Computed values

rev-vdW-DF2 gives YIrSi<sub>3</sub> (No. 107) a lowest optical phonon at the zone centre (negative if imaginary) of 107.9 cm⁻¹.

MACE-MPA-0 (machine-learned potential) predicts that Zn3Al5 (R-3m) has a lowest optical phonon at the zone centre (negative if imaginary) of 66.21 cm⁻¹.

DFT-LDA gives MgAgNiAl (No. 216) a lowest optical phonon at the zone centre (negative if imaginary) of 119.8 cm⁻¹.

DFT (r2SCAN) gives Ti<sub>3</sub>Fe (No. 71) a density of 5.585 g/cm³, a mean distance to the nearest neighbour of 2.524 Å, a lattice constant a of 3.016 Å, a lattice constant b of 4.412 Å, a lattice constant c of 8.912 Å and a mean distance from the Fe site to its 8 nearest neighbours of 2.573 Å.

hybrid DFT (HSE06) predicts that MgTi<sub>2</sub>Pt<sub>2</sub> (No. 71) has a density of states within about 0.2 eV of the Fermi level of 0.435 states/eV per atom, a spin polarisation near the Fermi level of -24.37 % and a largest spin moment on one atom of 0.624 μB.

DFT-LDA gives PtGe2 (Pnnm) a volume of 17.3 Å³/atom. Experimentally, PtGe2 (Pnnm) has a volume of 17.39 Å³/atom (diffraction).

SCAN0 predicts that CsCl-type H<sub>4</sub>NF has a theoretical band gap of 10.20 eV.

r²SCANh gives ordered Ga<sub>0.2</sub>Al<sub>0.8</sub>N (No. 44) a theoretical band gap of 4.43 eV.

HSE12+SOC gives Sc<sub>2</sub>Ge (No. 194) a density of states within about 0.2 eV of the Fermi level of 0.868 states/eV per atom.

BEEF-vdW gives Ti<sub>3</sub>Sn (No. 221) (under biaxial strain of -1.6% in the (001) plane) a lowest optical phonon at the zone centre (negative if imaginary) of 142.9 cm⁻¹.

DFT (PBEsol) predicts that CoCuW2P4 (P-3m1) has a bulk modulus of 202 GPa.

LMBJ predicts that Li<sub>2</sub>RaGeSe<sub>4</sub> (No. 121) has a mean electron mass of 0.52 m_e.

MS2 predicts that hcp Au (P63/mmc) has a density of states within about 0.2 eV of the Fermi level of 0.294 states/eV per atom and a mean Fermi velocity of 13.01 10⁵ m/s.

hybrid DFT (HSE06) gives Ba2Ca2SiGeTe8 (Pm) a mean distance from the Te site to its first shell of neighbours of 2.529 Å.

DFT (PBEsol) predicts that IrCo<sub>4</sub> (No. 166) has a theoretical band gap of 0.00 eV.

DFT (PBEsol) gives Lu<sub>2</sub>CS (No. 194) (fixed Sc<sub>2</sub>CS cell) a resistivity from phonons at 300 K (in the basal plane) of 22.32 μΩ cm, a resistivity from phonons at 300 K (along c) of 41.74 μΩ cm, an electron-phonon coupling constant λ of 0.149 and an electrons' mean free path at 300 K of 18.89 nm.

CHGNet 0.3.0 (machine-learned potential) gives β-magnesium silver antimonide (No. 129) a volume of 22.8 Å³/atom. In the lab, MgAgSb (I-4c2) shows a volume of 22.27 Å³/atom (diffraction).

Stillinger-Weber (force field) gives Hg<sub>7</sub>Se<sub>6</sub>Te (No. 160) (at 2 GPa) (remark: without LO-TO splitting) a top optical phonon of 222 cm-1.

DFT-LDA predicts that CdScInO4 (Imma) has a theoretical band gap of 2.01 eV.

BEEF-vdW gives ReWSe<sub>3</sub>Te (No. 156) a volume of 23.0 Å³/atom.

DFT (PBEsol) gives Cu<sub>2</sub>HgSiSTe<sub>3</sub> (No. 8) a bulk modulus of 60 GPa.

DFT (r2SCAN) gives LiVF<sub>6</sub> (No. 225) a lowest optical phonon at the zone centre (negative if imaginary) of -40.37 cm⁻¹, a mean electronic relative permittivity of 2.311, a long-wavelength refractive index (mean over directions) of 1.520 and a birefringence (extraordinary less ordinary index) of 0.000.

r²SCAN+rVV10 predicts that zinc selenate (ZnSeO<sub>4</sub>) (No. 88) has an energy of formation of -1.02 eV/atom. Experimentally, ZnSeO4 (phase not stated) has a formation enthalpy of -664.73 kJ/mol (298.15 K, solution calorimetry).

DFT (PBEsol) predicts that Cd3Zn3SeTe5 (P3m1) (at 1 GPa) has a volume of 29.4 Å³/atom.